Computed values

Q: What does r²SCAN+D3(BJ) give for C20H14F4O4 (space group P-1) (pressurized to 0.5 GPa)?
A: The mean atomic volume is 9.5 A^3/atom.
Experimentally, C20H14F4O4 (P-1) at ambient pressure has a volume of 10.13 Å³/atom (203 K, diffraction).

Q: What does PET-MAD-S 1.6 (machine-learned potential) give for NaLiHgTe2 (space group I-4m2)?
A: The lowest ω_opt(Γ) (< 0 if imaginary) is 34.72 cm⁻¹.

Task: estimate the r2SCAN result for RuCoSi (space group P4/nmm) (under biaxial strain of +3% in the (001) plane).
Answer: average DOS within approximately ±0.2 eV of the Fermi level 0.765 states/eV per atom, spin polarisation near the Fermi level 16.15 % and largest on-site spin moment 0.882 Bohr magnetons

Q: What does r²SCAN+SOC give for Hf2RuGe2 (space group P4/mbm)?
A: The heat of formation is -0.73 eV/atom.

Q: What does PBEsol give for Pt3AuSi6 (space group R-3m)?
A: The average DOS within approximately ±0.2 eV of the Fermi level is 0.183 states/eV per atom.

Q: What does optPBE-vdW give for BaPdCuGa (space group R3m) (remark: doubtful)?
A: The ⟨vF⟩ is 5.014 10⁵ m/s.

Q: What does PBEsol give for Ag4C4N4Te3S (space group Pm) (under biaxial strain of +4.5% in the (001) plane)?
A: The real refractive index (589 nm) is 2.550, the real refractive index (193 nm) is 1.633 and the extinction coefficient at 193 nm is 1.022.

Task: estimate the LDA result for W2CrSe4Te2 (space group P3m1) (under biaxial strain of +0.75% in the (0001) plane).
Answer: calculated Eg 0.63 eV

Task: estimate the Stillinger-Weber (force field) result for Hg3Zn3SSe5 (space group P3m1).
Answer: Hill-averaged shear modulus GH 24.11 GPa, Hill-averaged Young's modulus 64.00 GPa, elastic stiffness c11 103.3 GPa, elastic stiffness c12 48.73 GPa, elastic stiffness c13 40.58 GPa and elastic stiffness c33 91.73 GPa

Task: estimate the SevenNet-0 (machine-learned potential) result for Zr2PdSi2 (space group P4/mbm) (remark: without LO-TO splitting).
Answer: ω_max(Γ) 415 cm⁻¹

Task: estimate the PBEsol result for beta-plumbic oxide (space group P42/mnm) (under biaxial strain of +1% in the (110) plane).
Answer: mean atomic volume 14.4 A^3/atom
Measurements on unstrained PbO2 (P42/mnm) find a volume of 13.88 Å³/atom (diffraction).

Task: estimate the OFR2 result for PtCu3 (space group Pmm2).
Answer: average DOS within approximately ±0.2 eV of the Fermi level 0.362 states/eV per atom